DFT results

| Compound | Symmetry | Case | Theory | Remark | Result | lab value |
|---|---|---|---|---|---|---|
| InBr₃ | C2/m, No. 12 | - | PBEsol+D3 | - | volume per atom 29.8 Å³ per atom | volume 30.33 Å³/atom (diffraction) |
| Nb₅Ni | Cmmm, No. 65 | - | r2SCAN | - | calculated bandgap 0.00 eV | - |
| RbLiTeCl₆ | P312, No. 149 | neutral Cl self-interstitial (Clᵢ), 27-atom cell | r2SCAN | doubtful: the result may have an error that comes from the set-up or the analysis | max. displacement of host atoms 2.288 Å | - |
| YPd₂Si | Pnma, No. 62 | (100) face, 10.9 Å film | HSE06 | - | mean density of states in a window of roughly ±0.2 eV centred on EF 0.416 states/eV per atom | - |
| InFe₂Co₉N₃ | P3̄m1, No. 164 | - | N12 | doubtful: it includes the strain energy of another functional's geometry | formation energy from the elements -0.03 eV atom⁻¹ | - |
| Mg₃Y₂Lu₂Co₂ | P2/m, No. 10 | - | optB88-vdW | doubtful: it includes the strain energy of another functional's geometry | Mg₃Y₄Co₂–Mg₃Lu₄Co₂ mixing energy (P2/m endmembers as reference) 9.343 meV atom⁻¹ | - |
| BiTeSe₄ | P1̄, No. 2 | 2D form, 1 layer | r2SCAN+D3(BJ) | - | vacuum work function 5.84 eV | - |
| orthorhombic PbZrO₃ | - | Pb-site Sb (Sb_Pb) (8-fold site), 1 in 8 | optB88-vdW | doubtful: it includes the strain energy of another functional's geometry | substitutional energy 1.98 eV | - |
| AuInBi | P3m1, No. 156 | (112̄0) face, 7.0 Å film | HSE06 | doubtful | mean density of states in a window of roughly ±0.2 eV centred on EF 0.382 states/eV per atom | - |
| L21 Ni₂CuSb | - | neutral antisite Cu on the Ni sublattice (Cu_Ni), 32-atom cell | r2SCAN | - | mean radial shift ⟨Δr⟩ of the defect's first neighbours (negative if inward) 0.025 Å; max. displacement of host atoms 0.050 Å | - |
| IrCoNiAl₃ | Amm2, No. 38 | neutral vacant Al site (Va_Al) (next to 6 Al, 2 Co, 2 Ir and 4 Ni), 24-atom cell, from the pure elements | PET-OMat-S (machine-learned potential) | - | E_form 2.42 eV | - |
| monoclinic V₆C₅ | C2/m, No. 12 | neutral vacant C site (Va_C) (site 3 of 3), 33-atom cell, C-rich | vdW-DF-cx | doubtful: it includes the strain energy of another functional's geometry | E_form 1.59 eV | - |
| Cs2Tl3I4Br | C2/m | - | HSE06 | - | calculated bandgap 3.54 eV | - |
| RbBr₄ | P1, No. 1 | Rb-site Ba (Ba_Rb) (9-fold site), 1 in 6 | LDA | doubtful: it includes the strain energy of another functional's geometry | substitutional energy -2.16 eV | - |
| ZrRhAs | P31m, No. 157 | neutral H interstitial defect (Hᵢ), 27-atom cell | r2SCAN+SOC | - | mean density of states in a window of roughly ±0.4 eV centred on EF 0.453 states/eV per atom | - |
| InCoSb | F-43m | neutral In-on-Co antisite, 24-atom cell, from the pure elements | PBEsol | - | E_form 1.52 eV | - |
| CaPt2Ga2 | P4/nmm | (100) surface, 6.1 Å film | r2SCAN | - | surface formation energy 1.13 J/m² | - |
| B-type Lu₂O₃ | - | O-site S (S_O) (site 2 of 5), 1 in 18 | r2SCAN+D3(BJ) | doubtful: it includes the strain energy of another functional's geometry | substitutional energy 4.12 eV | - |
| Cs₂PbCl₂At₂ | I4/mmm, No. 139 | neutral H interstitial defect (Hᵢ), 35-atom cell | HSE06 | - | net spin magnetization integrated over the cell 1 μB | - |
| Ra₂CdBi₂ | C2/c, No. 15 | Cd-site Zn (Zn_Cd), 1 in 6 | r2SCAN+SOC | doubtful: it includes the strain energy of another functional's geometry | substitutional energy 0.18 eV | - |
| Ga₆AlSb₇ | Cm, No. 8 | Ga-site Pb (Pb_Ga) (site 2 of 6), 1 in 18 | r2SCAN+rVV10 | doubtful | substitutional energy 1.27 eV | - |
| CoNiCu₃Al₅ | P4mm, No. 99 | (110) face, 6.2 Å film | LDA | doubtful: it includes the strain energy of another functional's geometry | surface formation energy 1.65 J/m² | - |
| Ca₄Zn₃Cd | Fmmm, No. 69 | - | WC | - | mean density of states in a window of roughly ±0.4 eV centred on EF 0.653 states/eV per atom | - |
| chalcopyrite ZnSnP₂ | I4̄2d, No. 122 | Sn-site Nb (Nb_Sn), 1 in 8 | PBEsol | - | substitutional energy 0.80 eV | - |